Ag2HgSiS4 (Pna2_1); r2SCAN; volume 22.4 Å³ per atom
CuGa3P2Se2 (Fmm2); r2SCAN+rVV10; volume 20.8 Å³ per atom
Bi3Sb2Te2 (C2/m); r2SCAN+rVV10; volume 34.8 Å³ per atom
GeAs2S6 (R3); r2SCAN+rVV10; volume 22.7 Å³ per atom
La3Cu2Sn7 (Cmmm); r2SCAN; volume 25.6 Å³ per atom
KCu4MgV3O13 (P2_1/m); r2SCAN+U; volume 12.0 Å³ per atom [experiment: volume 12.12 Å³/atom (diffraction)]
Hf5NbN6 (C2/m); r2SCAN; volume 11.5 Å³ per atom
Ti4ZnGa5 (P4/m); r2SCAN; volume 15.3 Å³ per atom
CaLa4N4 (I4/m); r2SCAN; volume 20.3 Å³ per atom
CdGaAsS (R3m); HSE06+D3; volume 23.1 Å³ per atom
HfNi2ZnAl4 (I4/mmm); r2SCAN; volume 14.2 Å³ per atom
Ba2Zn2ClF7 (P21/m); r2SCAN; volume 15.8 Å³ per atom [experiment: volume 15.92 Å³/atom (diffraction)]
Er3CuGeS7 (P6_3); r2SCAN+rVV10; volume 19.6 Å³ per atom
CuIn5Se4S4 (P-42m); HSE06; volume 26.6 Å³ per atom
Pb2Bi2Se5 (P-3m1); r2SCAN+rVV10; volume 29.0 Å³ per atom
NaSCN (Pnma); HSEsol; volume 18.7 Å³ per atom [experiment: volume 19.36 Å³/atom (diffraction)]